First-principles data

DFT (r2SCAN) gives zinc-blende MnN ((110) biaxial strain, ε = -2%) (remark: without LO-TO splitting) an ω$_{max}$(Γ) of 602 cm-1.

SevenNet-0 (machine-learned potential) gives Al$_5$Cu$_4$Ag$_3$ (Cmm2) (remark: without LO-TO splitting) an ω$_{max}$(Γ) of 356 cm-1.

DFT (LDA) predicts that MoWO$_4$ (P-6m2) (uniaxially strained by +0.5% along [1-100]) (remark: without LO-TO splitting) has an ω$_{max}$(Γ) of 744 cm-1.

DFT (PBEsol) gives wurtzite InN (+2.25% [11-20]/[0001] shear strain) (remark: without LO-TO splitting) an ω$_{max}$(Γ) of 561 cm-1. In experiments on InN (F-43m), the highest zone-centre phonon is 457 cm⁻¹ (film, Raman scattering).

DFT (PBEsol) predicts that rhombohedral Al$_4$C$_3$ (uniaxially strained by +1% along [0001]) (remark: without LO-TO splitting) has an ω$_{max}$(Γ) of 834 cm-1. As measured, Al4C3 (R-3m) has a highest zone-centre phonon of 864 cm⁻¹ (the highest of six Raman-active modes, at room temperature, by Raman spectroscopy, on a powder).

SevenNet-l3i5 (machine-learned potential) gives GeZr$_2$O$_6$ (Immm) (remark: without LO-TO splitting) an ω$_{max}$(Γ) of 643 cm-1.

DFT (PBEsol) gives PbHg (P-6m2) (remark: without LO-TO splitting) an ω$_{max}$(Γ) of 90 cm-1.

MACE-MPA-0 (machine-learned potential) predicts that ZrHfSi2 (Pmc21) (remark: without LO-TO splitting) has an ω$_{max}$(Γ) of 355 cm-1.

PET-OMat-S+D3(BJ) (machine-learned potential) gives SnHfSSe$_3$ (P3m1) (remark: without LO-TO splitting) an ω$_{max}$(Γ) of 320 cm-1.

EAM (force field) predicts that AgW$_4$ (I4/mmm) (remark: without LO-TO splitting) has an ω$_{max}$(Γ) of 199 cm-1.

rSCAN predicts that ZnTe (F-43m) (remark: without LO-TO splitting) has an ω$_{max}$(Γ) of 178 cm-1. When it is measured, the highest zone-centre phonon is 177 cm⁻¹ (zinc blende, single crystal, 300 K, off-resonance Raman).

DFT (PBEsol) predicts that Co2NiSi6 (P-3m1) (-3.6% biaxial strain in the (0001) plane, other dimensions held) (remark: without LO-TO splitting) has an ω$_{max}$(Γ) of 445 cm-1.

MACE-MPA-0 (machine-learned potential) predicts that VCo4Si10 (I4/mmm) (remark: without LO-TO splitting) has an ω$_{max}$(Γ) of 377 cm-1.

SevenNet-0 (machine-learned potential) predicts that Si$_3$C (P-4m2) ((001) biaxial strain, ε = +3.6%) (remark: doubtful: it relaxed to a cell whose proportions differ from the given one's by over 8%; without LO-TO splitting) has an ω$_{max}$(Γ) of 585 cm-1.

SevenNet-0+D3(BJ) (machine-learned potential) predicts that In2GaAlO6 (R3, rhombohedral) (remark: without LO-TO splitting) has an ω$_{max}$(Γ) of 636 cm-1.

GFN1-xTB (tight binding) predicts that zinc-blende GaAs (+4.5% [110]/[001] shear strain) (remark: without LO-TO splitting) has an ω$_{max}$(Γ) of 222 cm-1. In experiments on unstrained GaAs (F-43m), the highest zone-centre phonon is 268.2 cm⁻¹ (far-infrared ellipsometry).

DFT (LDA) gives GaAuCl$_4$ (Cmmm) (remark: without LO-TO splitting) an ω$_{max}$(Γ) of 294 cm-1.

PET-OMAD-S (machine-learned potential) predicts that AgLaO$_2$ (R-3m) (uniaxially strained by +2% along [0001]) (remark: without LO-TO splitting) has an ω$_{max}$(Γ) of 542 cm-1.

PET-OMat-S (machine-learned potential) predicts that GaSc$_2$N$_3$ (Immm) (same cell size and shape as Sc$_2$AlN$_3$) (remark: without LO-TO splitting) has an ω$_{max}$(Γ) of 614 cm-1.

DFT (PBEsol) gives L10 PdZn (P4/mmm) (+1% uniaxial strain along [100]) (remark: without LO-TO splitting) an ω$_{max}$(Γ) of 213 cm-1.

PET-OMat-S (machine-learned potential) predicts that TiSiC$_2$ (P6$_3$mc) (remark: without LO-TO splitting) has an ω$_{max}$(Γ) of 765 cm-1.

MACE-MPA-0 (machine-learned potential) gives GaNa$_2$ (I4/mcm) (same cell size and shape as Na$_2$Au) (remark: without LO-TO splitting) an ω$_{max}$(Γ) of 177 cm-1.

r²SCAN+rVV10 predicts that TiZrBa$_2$O$_6$ (Amm2) ((100) biaxial strain, ε = +2%) (remark: without LO-TO splitting) has an ω$_{max}$(Γ) of 740 cm-1.

DFT (PBE) predicts that Cd$_3$MnO$_4$ (Pm-3m) (remark: not the ground state; without LO-TO splitting) has an ω$_{max}$(Γ) of 388 cm-1.

DFT (PBE) predicts that a two-dimensional crystal of WS$_2$ (under an in-plane biaxial strain of +2%) (remark: without LO-TO splitting) has an ω$_{max}$(Γ) of 416 cm-1.

SevenNet-l3i5 (machine-learned potential) predicts that AlLuLa$_2$O$_6$ (R-3) (remark: without LO-TO splitting) has an ω$_{max}$(Γ) of 681 cm-1.

DFT (PBE) predicts that La4O4SSe (P2/m) (remark: without LO-TO splitting) has an ω$_{max}$(Γ) of 459 cm-1.

PET-OMat-S (machine-learned potential) gives Al$_3$Zn$_5$ (F222) (remark: without LO-TO splitting) an ω$_{max}$(Γ) of 266 cm-1.

PET-OMat-S (machine-learned potential) predicts that AlTaZrC (P-3m1) (remark: without LO-TO splitting) has an ω$_{max}$(Γ) of 636 cm-1.

rigid-ion Morse (force field) predicts that tausonite (TiSrO$_3$) (uniaxially strained by -1% along [001]) (remark: without LO-TO splitting) has an ω$_{max}$(Γ) of 703 cm-1. When unstrained TiSrO3 (cubic perovskite, Pm-3m) is measured, the highest zone-centre phonon is 546 cm⁻¹ (earlier experimental reports).

MACE-MPA-0 (machine-learned potential) gives SiGe (Cm) ((010) biaxial strain, ε = -0.8%) (remark: without LO-TO splitting) an ω$_{max}$(Γ) of 409 cm-1. In the lab, Si0.5Ge0.5 (diamond-type random alloy, Fd-3m) shows a highest zone-centre phonon of 490 cm⁻¹ (film, 300 K, Raman scattering).

CHGNet 0.3.0 (machine-learned potential) predicts that L12 Ag$_3$Au (Pm-3m) (same cell size and shape as MgAg$_3$) (remark: without LO-TO splitting) has an ω$_{max}$(Γ) of 111 cm-1.